Calculated properties

[vdW-DF2] SrCuN (space group P63/mmc): volume = 17 Å³ per atom; vs observed: SrCuN (Pnma): volume = 17.92 Å³/atom (diffraction)
[DFT-LDA] BiVS4 (space group P2/m), +1.5% strain applied along the [010] axis: maximum atom-resolved spin moment = 0.002 μB
[MACE-MPA-0 (machine-learned potential)] TiGe (space group F-43m) (remark: doubtful: the cell is unstable against strain in DFT): elastic stiffness c11 = 46.39 GPa, elastic stiffness c12 = 52.84 GPa, elastic stiffness c44 = -12.16 GPa
[GGA-PBE] WMo7 (space group P2/m), -0.8% biaxial strain in the (100) plane: average DOS within approximately ±0.2 eV of the Fermi level = 0.631 states/eV per atom, energy difference ΔE with respect to the unstrained lattice = 2.645 meV/atom, average in-plane stress (σxx + σyy)/2 (tensile > 0) = -3.265 GPa
[r²SCAN] GdHgTl (space group P63/mmc): magnetic moment per atom = 2.6 Bohr magnetons per atom
[r2SCAN+rVV10] ScBiFe2O6 (space group R3) (remark: not the ground state): volume = 12 Å³ per atom
[DFT-LDA] Na2VAlO4 (space group C2/m), ferromagnetically ordered: average DOS within approximately ±0.4 eV of the Fermi level = 0.314 states/eV per atom, degree of spin polarisation around EF = 90.82 %, maximum atom-resolved spin moment = 1.618 μB
[GLLB-SC] Cd5HgS6 (space group Cm): calculated VBM–CBM gap = 1.8 eV
[PBE+D3(BJ)] Mo2SSe2Te (space group P3m1): volume = 20 Å³ per atom
[GGA-PBEsol] MgBi2TiO6 (space group R-3): lattice parameter a = 5.634 Å, lattice parameter c = 13.32 Å, mass density = 7.976 g/cc, mean NN distance = 2.055 Å, shortest bond length from Bi to its first coordination sphere = 2.372 Å, maximum distance from Bi to its first-shell neighbors = 2.433 Å
[MACE-MPA-0 (machine-learned potential)] CsBaClI2 (space group P4/mmm): bulk modulus B = 12 GPa
[GGA-PBEsol] Ga6N5P (space group Cm), +3% uniaxial strain along [010]: calculated VBM–CBM gap = 0.0 eV
[PBE+D3(BJ)] Ta2SnS6 (space group C2/m): volume = 20 Å³ per atom
[GGA-PBE] Nd4MnCd (space group F-43m): heat of formation = 0.0 eV per atom
[DFT-LDA] PdPt2Co3O6 (space group C2/m), at p = 16 GPa: average DOS within approximately ±0.4 eV of the Fermi level = 0.268 states/eV per atom
[HSE06@PBE] ZrSnS3Se (space group P3m1), -1.5% uniaxial strain along [1-100]: calculated VBM–CBM gap = 1.0 eV
[AM05] MgGeN2 (space group R3m): volume = 12 Å³ per atom
[SevenNet-0 (machine-learned potential)] Au2PdPbO4 (space group I-4m2) (remark: without LO-TO splitting): maximum zone-center phonon frequency (no LO-TO splitting) = 449 cm^-1
[PBE0@PBE] ZnGeN2 (space group Pna21), with the lattice vectors of ZnSiN2: calculated Eg^dir = 4.355 eV; vs observed: unstrained ZnGeN2 (Pna21): band gap = 3.42 eV (powder)
[PET-OMAD-S (machine-learned potential)] In5Ga2NAs6 (space group R3m): volume = 25 Å³ per atom
[DFT-LDA] CdZnO2 (space group R3m), at 8 GPa (remark: without LO-TO splitting): maximum zone-center phonon frequency (no LO-TO splitting) = 614 cm^-1
[PBE+D3] In2GaP3 (space group Cm), Cm ordered phase: CBM effective mass = 0.09 m₀
[r²SCAN] HfZrS4, sheet: EA = 5.2 eV
[GGA-PBEsol] AgCd (space group Fd-3m): lattice parameter a = 6.628 Å, mass density = 10.05 g/cc, mean NN distance = 2.870 Å